According to HSEsol, CdMgSSe (P3m1, trigonal) has a volume of 25 Å³/atom.
According to r²SCAN+rVV10, Ag₂F₆Si (P-3m1, trigonal) has an electron effective mass of 0.50 m_e.
At the r²SCAN+U level, CeF₆NaRb₂ (Fm-3m, cubic) shows a shear modulus of 16 GPa and a Young's modulus of 43 GPa.
At the DD-r²SCANH with spin-orbit coupling level, AgZnGaTe3 (I-42d) shows an excess of the least direct gap over the band gap by DD-r2SCANH of 0.00 eV.
At the r2SCAN level, the (100) surface of SbO(PO4) (C2/c) shows a surface energy of 1.2 J/m2.
At the r2SCAN level, Al (Fm-3m) shows a bulk modulus of 93 GPa. In experiments on Al (Fm-3m), the bulk modulus is 72.2 GPa (isothermal).
At the r²SCAN, against HSE06's band edges level, a F interstitial defect (Fᵢ) in Al₂Cu₂S₃Te (C2, monoclinic) shows a defect's acceptor level, above the valence-band top of 0.59 eV and a defect's deepest level, from the nearer band edge of 0.59 eV.
According to r2SCAN, AgPdF4 (C2/m) has a density of 5.45 g/cm³, an energy above competing phases of 31 meV/atom and a cohesive energy of 3.15 eV/atom.
According to r2SCAN, Cu₂SrZn₃ (P6/mmm, hexagonal) has a volume of 17 Å³/atom.
At the PBEsol level, N₆Sc₅Ta (C2/m, monoclinic) shows a shear modulus of 182 GPa and a Young's modulus of 435 GPa.
According to r2SCAN, GaPtSe (Pca2₁, orthorhombic) has a shear modulus of 22 GPa and a Young's modulus of 62 GPa.
According to r2SCAN, the (113) facet of InMgZr (Amm2, orthorhombic) has a surface energy of 1.3 J/m2.
At the r2SCAN level, an O interstitial defect (Oᵢ) in Si₂Sm₂Tm (P4/mbm, tetragonal) (remark: 4f moments left out) shows a binding energy of one added O atom of 6.18 eV, a volume that one added O atom takes up of -0.7 Å³ and a change of the cell's net moment with one O atom added of -0.29 μB.
According to r²SCAN, with faces that a learned potential relaxed and DFT didn't, C₃HfTa₂ (P-3m1, trigonal) has a formation energy of a 5 nm particle, from slabs that a learned potential relaxed and DFT didn't of -0.626 eV per atom.
According to r2SCAN, Gd8Lu7VO24 (P-1) (remark: the magnetic order is undecided) has a magnetic moment of 0.7 μB/atom.
According to r²SCAN+rVV10, Ba3MgTl (Pmc21) has a volume of 46 Å³/atom.
According to r²SCAN+rVV10, Ag₇Cd₄LiSe₈Si₄Te₈ (P1, triclinic) has a density of 5.57 g/cm³, an energy above competing phases of 57 meV/atom and a cohesive energy of 3.16 eV/atom.
According to r²SCAN+rVV10, O₆RuScSr₂ (C2/m, monoclinic) has an electrons' distance to the next band at their edge of 0.72 eV, a holes' least distance to the next band, among the states near their edge of 0.27 eV, a hole mass in the lightest direction of 1.76 mₑ, a hole mass in the heaviest direction of 3.66 mₑ, a distance from the holes' edge to the other spin's of 0.00 eV and a holes' distance to the next band at their edge of 0.84 eV.
According to r²SCAN+U, hexagonal FeInO₃ (P6₃/mmc, hexagonal) has a density of 6.14 g/cm³ and an energy above competing phases of 11 meV/atom.
At the r2SCAN level, the (111) facet of Pd₆Si (Cmcm, orthorhombic) shows a surface energy of 1.5 J/m2.
At the r2SCAN level, Ho₂S₂Te (Immm, orthorhombic) shows a shear modulus of 26 GPa and a Young's modulus of 68 GPa.
At the r2SCAN level, Rb24La7TiSb16O48 (C2/m) (remark: the magnetic order is undecided) shows a magnetic moment of 0.0 μB/atom.
At the the study of doping limits (r²SCAN+rVV10, against HSE06's band edges) level, AsSb₂Se₂ (C2/m, monoclinic) shows a p-type doping limit above the valence-band top of -0.27 eV.
According to HSE06, ilmenite-type MgGeO3 (R-3) has a calculated least direct gap of 6.08 eV. Measurements on MgGeO3 (Pbca) find an optical gap of 5.68 eV (polycrystal, 295 K, diffuse reflectance).